Computed values

Within GGA-PBE, tetragonal MnCrTl2Cl6 (P4/mmm) (-2% [100] uniaxial strain) is found to have a magnetic moment of 0.9 μB per atom.
orthorhombic CuAsF4 (Cmmm) (at 8 GPa) was studied in WC, where its magnetic moment equals 0.0 μB per atom.
orthorhombic Ru2SrBaO6 (Imm2) (strained +2.25% in shear between [001] and [100]) was studied in GGA-PBE, where its magnetic moment equals 0.4 μB per atom.
Within GGA-PBEsol, cubic CrBaO3 (Pm-3m) (in the unit cell of BaMoO3) is found to have a magnetic moment of 0.4 μB per atom.
orthorhombic Au2EuSr (Pnma) was studied in PBE+U, where its magnetic moment equals 0.0 μB per atom.
tetragonal Fe4AsP (P4mm) ((001) in-plane biaxial strain of +1.2%) was studied in revPBE, where its magnetic moment equals 0.0 μB per atom.
When Ni0.75Au0.25 (alloy, Fm-3m) is measured, the saturation moment per atom is 0.32 μB (quenched solid solution, from saturation magnetisation extrapolated to 0 K). Within AM05, cubic AuNi3 (Pm-3m) is found to have a magnetic moment of 0.4 μB per atom.
Experiment gives Fe0.25Co0.25Ni0.25Pt0.25 (alloy, Fm-3m) a saturation moment per atom of 1.456 μB (50 K, isothermal magnetization curve). orthorhombic NiPtCoFe (Pmmm) was studied in WC, where its magnetic moment equals 1.4 μB per atom.
Within r²SCAN, monoclinic VNb5Cr3O21 (Cm) is found to have a magnetic moment of 0.2 μB per atom.
Within HSE06, orthorhombic Fe4S3F5 (Cmcm) (remark: not the ground state) is found to have a magnetic moment of 1.3 μB per atom.
Within LDA, tetragonal SnCuO2 (I4mm) (remark: doubtful) is found to have a magnetic moment of 0.0 μB per atom.
hexagonal VCsBr3 (P6_3/mmc) ((10-10) in-plane biaxial strain of +4.5%) was studied in HSE06+D3(BJ) (remark: not the ground state), where its magnetic moment equals 0.6 μB per atom.
A sheet of HfVS2Se2 was studied in GGA-PBEsol, where its magnetic moment equals 0.2 μB per atom.
Within SCAN, AgCrSSe (R3m) (at 6 GPa) is found to have a magnetic moment of 0.8 μB per atom.
L12 NiFe3 (at 3 GPa) was studied in PW91, where its magnetic moment equals 2.1 μB per atom.
cubic Ni21Sc2B6 (Fm-3m) was studied in GGA-PBE, where its magnetic moment equals 0.0 μB per atom.
Within r²SCAN, NiAs-type FeTe (-1% [0001] uniaxial strain) is found to have a magnetic moment of 1.0 μB per atom.
In experiments on Mn3O4 (I41/amd), the saturation moment per atom is 0.264 μB (body-centred tetragonal). tetragonal spinel Mn3O4 was studied in GGA-PBEsol (remark: not the ground state), where its magnetic moment equals 1.8 μB per atom.
tetragonal CrRb2CsF7 (P4/mbm) was studied in r²SCAN, where its magnetic moment equals 0.2 μB per atom.
Within LDA, orthorhombic AsCoO2S (Pmm2) (at 4.5 GPa) is found to have a magnetic moment of 0.0 μB per atom.
Within r²SCAN, orthorhombic GaFeMgO4 (Ccc2) is found to have a magnetic moment of 0.0 μB per atom.
orthorhombic NiK4As2 (Cmcm) was studied in GGA-PBE, where its magnetic moment equals 0.0 μB per atom.
Sc2BiFeO6 (Cm) (+2% biaxial strain in the (001) plane, other dimensions held) was studied in GGA-PBEsol, where its magnetic moment equals 0.5 μB per atom.
In experiments on Fe3Se4 (C2/m), the saturation moment per atom is 0.09857 μB (experimental value quoted from Adachi 1961). Within HSE06, Cr3S4-type Fe3Se4 (AFM, alternating (010) planes) is found to have a magnetic moment of 0.0 μB per atom.